First-principles data

| Formula | Space group | System | experiment | Functional | Volume per atom [Å^3/atom] |
|---|---|---|---|---|---|
| TaSi3C4 | P3m1 | uniaxial strain ε = -1.6% along [0001] | - | PET-MAD-S 1.6 (machine-learned potential) | 11.2 |
| ScYAl2O6 | P-3m1 | at a pressure of 2.5 GPa | - | DFT (LDA) | 10.5 |
| GaIn5N6 | P3m1 | uniaxial strain ε = -1.2% along [0001] | - | SevenNet-0 (machine-learned potential) | 15.3 |
| ordered Zr0.5Ti0.5Si | P21/m | - | - | DFT-PBEsol | 16.0 |
| ordered Si0.25Ge0.75O2 | C2 | uniaxial strain ε = +1% along [100] | - | DFT-r2SCAN | 14.6 |
| cubic ZrO2 | Fm-3m | - | volume 10.99 Å³/atom (diffraction) | DFT-PBE | 11.1 |
| rocksalt calcium monotelluride | Fm-3m | - | volume 31.93 Å³/atom (diffraction) | MACE-MPA-0+D3(BJ) (machine-learned potential) | 31.1 |
| CsAsI4 | Cmmm | - | - | DFT-r2SCAN | 50.4 |
| In3PSb2 | P3m1 | - | - | DFT-PBEsol | 31.4 |
| ordered Si0.5Ge0.5 | P63mc | - | - | GFN1-xTB (tight binding) | 23.1 |
| ordered KSn0.5Ge0.5Cl3 | P4/mmm | at a pressure of 4 GPa | - | PET-OMAD-S (machine-learned potential) | 26.8 |
| Sr2RuNbO6 | I4/m | - | - | MACE-MPA-0 (machine-learned potential) | 13.1 |
| chalcopyrite CGSe | - | at a pressure of 2 GPa | CuGaSe2 (I-42d) at ambient pressure: volume 21.76 Å³/atom (293 K, diffraction) | DFT-PBEsol | 21.2 |
| PbSbAsO6 | P312 | -1.2% biaxial strain in the (0001) plane | - | PET-OMAD-S (machine-learned potential) | 13.7 |
| Ag3Cu3SnSb | Pmm2 | (001) in-plane biaxial strain of -1% | - | PET-OMAD-S (machine-learned potential) | 16.3 |
| InPO4 (indium orthophosphate) | Cmmm | - | InPO4 (Cmcm): volume 11.75 Å³/atom (diffraction) | DFT-r2SCAN | 10.0 |